## Li3SbS4 [I-43m]
PBEsol results
remark: doubtful
CBM effective mass: 1.08 m₀

## willemite-II Si$_3$N$_4$, +2.4% biaxial strain in the (111) plane
PBE results
calculated bandgap energy: 3.58 eV
measured: unstrained Si3N4 (Fd-3m): band gap = 5.05 eV

## Sn [Pm-3m]
MS2 results
remark: doubtful
mean Fermi speed: 13.11 10⁵ m/s

## Rb4HfPtBr12 [P-3m1]
PBE results
atomic volume: 37.8 A^3/atom

## Cd4S3Te [Cm]
PBE0@PBE results
calculated lowest direct band-gap energy E$_{dir}$: 1.944 eV

## VLi$_2$Se$_2$ [P$\bar{4}$m2]
PBEsol results
remark: doubtful: it includes the strain energy of another functional's geometry
formation energy from the elements: -0.76 eV per atom

## ZrMoSe4, sheet
PBE results
D(E) averaged from about 0.2 eV below to about 0.2 eV above E$_F$: 0.547 states/eV per atom

## AlIn$_2$Y$_2$N$_5$ [R$\bar{3}$m], +3% biaxial strain in the (0001) plane
PET-OMAD-S (machine-learned potential) results
strain-induced change in total energy: 24.25 meV/atom
average of the two in-plane principal stresses (tension taken as positive): 9.999 GPa

## NbTaLu$_2$O$_8$ [P2], -2.4% biaxial strain in the (010) plane
MACE-MPA-0 (machine-learned potential) results
atomic volume: 12.1 A^3/atom

## AlInO$_3$ [R$\bar{3}$c]
MACE-MPA-0+D3(BJ) (machine-learned potential) results
remark: without LO-TO splitting
top zone-centre optical mode: 695 cm-1

## rock-salt TaC [Fm-3m], +1.5% uniaxial strain along [001]
revPBE results
calculated bandgap energy: 0.00 eV

## PbAs$_2$S$_4$ [Pnma]
PBE results
harmonic average of the effective mass of holes over crystal directions: 0.853 m₀

## tetragonal TiBaO$_3$
PBE results
calculated bandgap energy: 1.87 eV
measured: band gap = 3.2 eV (tetragonal, approximate)

## ScInO$_3$ [R$\bar{3}$], on the lattice of InGaO3
PBEsol results
wavenumber of the lowest-lying optical phonon at the Brillouin zone centre (negative if imaginary): 146.0 cm-1
average high-frequency dielectric constant: 4.598
orientationally averaged refractive index in the long-wavelength limit: 2.144
optical birefringence (extraordinary minus ordinary): -0.060

## TaBiBa$_2$O$_6$ [Pmm2], +4.5% biaxial strain in the (100) plane, other dimensions held
PBE results
wavenumber of the lowest-lying optical phonon at the Brillouin zone centre (negative if imaginary): -83.05 cm-1
average high-frequency dielectric constant: 4.345
orientationally averaged refractive index in the long-wavelength limit: 2.084

## Au2AgSn [P-6m2]
LDA results
length of lattice vector a: 4.164 angstrom
lattice constant c: 5.478 angstrom
D$_{calc}$: 12.52 g/cm3
mean NN distance: 2.733 angstrom
minimum first-shell distance around Sn: 2.777 angstrom
longest Sn–neighbour distance in the first coordination sphere: 2.777 angstrom

## Zr2InC MAX phase [P63/mmc], -1% biaxial strain in the (0001) plane
LDA results
atomic volume: 17.1 A^3/atom

## K2PdF4 [I4/mmm]
MACE-MPA-0 (machine-learned potential) results
C44: 14.46 GPa

## BaSrCrBiSe6 [F-43m]
WC results
D(E) averaged from about 0.2 eV below to about 0.2 eV above E$_F$: 0.830 states/eV per atom
spin polarisation in the vicinity of the Fermi level: 41.45 %
largest local spin magnetic moment μ$_{spin}$: 2.621 μB

## HgCdMgTe$_3$ [P3m1]
PBEsol+D3(BJ) results
harmonic average of the effective mass of holes over crystal directions: 0.108 m₀
Voigt–Reuss–Hill shear modulus: 12.56 GPa
Young's modulus (Voigt–Reuss–Hill average): 34.42 GPa
C11: 66.46 GPa
C12: 36.79 GPa

## stishovite (SiO$_2$), +1.2% shear strain between [100] and [001]
LDA results
strain-induced change in total energy: 0.875 meV/atom
tangential stress: 3.022 GPa

## cubic ZrO$_2$ [Fm$\bar{3}$m], at 2.5 GPa
PBE results
remark: without LO-TO splitting
top zone-centre optical mode: 557 cm-1
measured: ZrO2 (monoclinic, P21/c) at ambient pressure: highest zone-centre phonon = 753 cm⁻¹ (powder, Raman spectroscopy)

## Sc2Ge2O5 [P-3m1]
LDA results
calculated bandgap energy: 0.96 eV

## WNbC [P3m1], +1% uniaxial strain along [11-20]
PBEsol results
atomic volume: 13.1 A^3/atom

## WHfSi$_4$ [F222]
PBE results
remark: doubtful: it includes the strain energy of another functional's geometry
formation energy from the elements: -0.34 eV per atom

## cubic Laves phase Ni$_2$La, +0.5% biaxial strain in the (111) plane
MACE-MPA-0 (machine-learned potential) results
atomic volume: 16.6 A^3/atom
measured: unstrained Ni2La (Fd-3m): volume = 16.80 Å³/atom (diffraction)

## InNbS4 [R-3m], at 20 GPa
LAK results
calculated bandgap energy: 0.00 eV

## ordered SnS$_{0.5}$Se$_{1.5}$, 2D sheet
r²SCAN results
remark: doubtful
E$_{vac}$ − E$_{VBM}$: 6.43 eV

## TiSiC$_2$ [Cm], +1.6% biaxial strain in the (001) plane
PBE results
length of lattice vector a: 37.45 angstrom
length of lattice vector b: 3.260 angstrom
lattice constant c: 5.541 angstrom
D$_{calc}$: 3.438 g/cm3
mean NN distance: 1.944 angstrom
minimum first-shell distance around C: 1.879 angstrom

## Al$_4$CdMgO$_8$ [F$\bar{4}$3m]
PBE results
formation energy from the elements: -2.70 eV per atom

## YCd$_2$CP [P4mm], on the lattice of Mg2YCP
LDA results
D(E) averaged from about 0.2 eV below to about 0.2 eV above E$_F$: 0.190 states/eV per atom

## NbZrSr$_2$O$_6$ [P4/mmm], at 4 GPa
r²SCAN results
length of lattice vector a: 4.064 angstrom
lattice constant c: 8.142 angstrom
D$_{calc}$: 5.625 g/cm3
mean NN distance: 2.187 angstrom
minimum first-shell distance around O: 1.995 angstrom
longest O–neighbour distance in the first coordination sphere: 2.076 angstrom